Computed values

Q: What does r2SCAN meta-GGA give for Ca₅P₈ (C2/m, monoclinic) (under biaxial strain of -1% in the (001) plane)?
A: The hole effective mass mh* harmonically averaged over directions is 0.609 m_e, the strain energy is 1.892 meV/atom and the average in-plane stress (tensile positive) is -1.301 GPa.

Task: estimate the r2SCAN meta-GGA result for RuCo5 (P-62m).
Answer: average volume per atom 11.4 Å^3/atom

Task: estimate the r2SCAN meta-GGA result for Co2Ga2Ge (P-3m1) (+1% biaxial strain in the (0001) plane).
Answer: εzz (z normal to the (0001) plane) -0.576 %

Task: estimate the r2SCAN+D3(BJ) result for ordered Sn₀.₅Ge₀.₅S₀.₅Se₁.₅ (P2₁/m, monoclinic).
Answer: me* 0.37 m_e

Task: estimate the HSE06+D3(BJ) result for TaSn₂Pt₂Se₁₀ (P3̄m1, trigonal) (+0.8% [11̄00] uniaxial strain).
Answer: density of states within about 0.4 eV of the Fermi energy 0.154 states/eV per atom, strain energy 0.525 meV/atom and uniaxial stress (tension positive) 0.965 GPa

Q: What does DFT (PBEsol) give for lithium hexafluorohafnate (P312, trigonal)?
A: The calculated E_gap is 7.39 eV.

Task: estimate the HSE06 hybrid DFT result for PbHfS3 (R-3).
Answer: calculated E_gap 1.84 eV

Task: estimate the DFT (PBEsol) result for AgAlGeS₄ (I4̄, tetragonal) (+2% strain along [001], no Poisson relaxation).
Answer: mean nearest-neighbour distance 2.287 Å, shortest S–X distance (X in the first shell) 2.246 Å and distance from sulfur to the furthest atom in its first coordination sphere 2.502 Å

Task: estimate the HISS result for CuSnBi (R3̄m, rhombohedral) (remark: doubtful: it relaxed to a cell whose proportions differ from the given one's by over 8%).
Answer: density of states within about 0.2 eV of the Fermi energy 0.180 states/eV per atom

Q: What does DFT (PBEsol) give for Bi3O4Cl (P4/mmm)?
A: The elastic stiffness c33 is 86.85 GPa, the elastic stiffness c44 is 17.68 GPa, the Poisson's ratio νH in the Hill approximation is 0.305, the longitudinal sound velocity vl (polycrystalline) is 3.613 km s⁻¹, the shear sound speed (polycrystalline) is 1.913 km s⁻¹ and the elastic Debye temperature θD is 246.9 K.

Task: estimate the r2SCAN meta-GGA result for TiVO₃ (Pm3̄m, cubic) (remark: not the ground state; doubtful).
Answer: formation energy per atom -2.27 eV per atom

Task: estimate the DFT-LDA result for Pt5SnSb (P4/mmm) (at 12 GPa).
Answer: density of states within about 0.2 eV of the Fermi energy 0.413 states/eV per atom

Q: What does r2SCAN meta-GGA give for Pb₂LaBiO₆ (C2/m, monoclinic) (cell parameters taken from Ba₂LaBiO₆)?
A: The GH is 26.28 GPa, the Young's modulus E in the Hill approximation is 69.67 GPa, the Poisson's ratio νH in the Hill approximation is 0.326, the longitudinal sound velocity vl (polycrystalline) is 3.488 km s⁻¹ and the shear sound speed (polycrystalline) is 1.774 km s⁻¹.

Q: What does MACE-MPA-0 (machine-learned potential) give for ScRu₂ (Fd3̄m, cubic)?
A: The GH is 57.05 GPa, the Young's modulus E in the Hill approximation is 156.4 GPa, the elastic stiffness c11 is 267.1 GPa, the elastic stiffness c12 is 168.3 GPa, the elastic stiffness c44 is 62.82 GPa and the Poisson's ratio νH in the Hill approximation is 0.370.

Task: estimate the WC result for ordered TiAs₀.₁₂₅P₀.₃₇₅Sb₀.₅ (I4/mmm, tetragonal) (remark: doubtful: it includes the strain energy of another functional's geometry).
Answer: formation energy per atom -0.58 eV per atom

Task: estimate the r2SCAN meta-GGA result for Pb5HgS6 (C2/m) (+0.8% biaxial strain in the (001) plane).
Answer: hole effective mass mh* harmonically averaged over directions 0.445 m_e, strain energy 0.708 meV/atom and average in-plane stress (tensile positive) 0.576 GPa

Q: What does DFT (PBEsol) give for Fe₂Co₅ (R3̄m, rhombohedral)?
A: The density of states within about 0.2 eV of the Fermi energy is 1.294 states/eV per atom, the spin polarization near the Fermi level is -28.13 % and the largest local spin magnetic moment μ_spin is 1.859 Bohr magnetons.

Task: estimate the MACE-MPA-0 (machine-learned potential) result for B₈N₃As₄Sb (P3m1, trigonal) (remark: without LO-TO splitting).
Answer: highest phonon wavenumber at q = 0 (without LO–TO splitting) 941 cm⁻¹

Q: What does rVV10+U give for Li2CuPS4 (I-42m)?
A: The calculated E_gap is 1.89 eV.

Task: estimate the DFT (PBEsol) result for L10 NbIr.
Answer: average volume per atom 15.5 Å^3/atom
In experiments on it, the volume is 15.66 Å³/atom (diffraction).

Q: What does r2SCAN meta-GGA give for Ta₃Mn₇FeAl (P3m1, trigonal)?
A: The lattice constant a is 4.830 Å, the length of lattice vector c is 7.769 Å, the ρ_calc is 10.69 g/cm³ and the mean nearest-neighbour distance is 2.518 Å.

Task: estimate the PET-OMAD-S (machine-learned potential) result for Nb₆C₅N (P3̄1m, trigonal).
Answer: wavenumber of the lowest-lying optical phonon at the Brillouin zone centre (negative if imaginary) 167.7 cm⁻¹

Q: What does PET-OMAD-S (machine-learned potential) give for TiIrCuAl5 (P3m1) (+3% biaxial strain in the (0001) plane)?
A: The strain energy is 20.51 meV/atom and the average in-plane stress (tensile positive) is 6.958 GPa.

Q: What does rev-vdW-DF2 give for ZrSnS2Se2 (P3m1)?
A: The hole effective mass mh* harmonically averaged over directions is 0.313 m_e.

Q: What does r2SCAN meta-GGA give for GaB₅P₆ (P3m1, trigonal) (under biaxial strain of -3% in the (101̄0) plane)?
A: The calculated E_gap is 0.00 eV.

Task: estimate the SevenNet-0 (machine-learned potential) result for RbPtO6I (P-31m).
Answer: bulk modulus B 47 GPa

Q: What does OFR2 give for Ti₃Pd₂PtGe₂Si (Amm2, orthorhombic) (+2% [001] uniaxial strain)?
A: The calculated E_gap is 0.00 eV.

Task: estimate the r2SCAN meta-GGA result for Ba₄SnBr₁₀ (I4/m, tetragonal).
Answer: hole effective mass mh* harmonically averaged over directions 1.825 m_e

Task: estimate the MACE-MPA-0 (machine-learned potential) result for V2Pt3 (Immm) (-1.5% biaxial strain in the (100) plane).
Answer: average volume per atom 14.3 Å^3/atom

Q: What does DFT (PBEsol) give for La₂AsPO₈ (I4̄, tetragonal) (+1% [100] uniaxial strain)?
A: The strain energy is 0.368 meV/atom and the uniaxial stress (tension positive) is 0.980 GPa.

Q: What does r2SCAN meta-GGA give for Ga4Al2PSb5 (P3m1) (+1.5% uniaxial strain along [1-100])?
A: The average volume per atom is 27.7 Å^3/atom.

Q: What does MACE-MPA-0 (machine-learned potential) give for MnRuNi2Al4 (P4/mmm) (remark: without LO-TO splitting)?
A: The highest phonon wavenumber at q = 0 (without LO–TO splitting) is 323 cm⁻¹.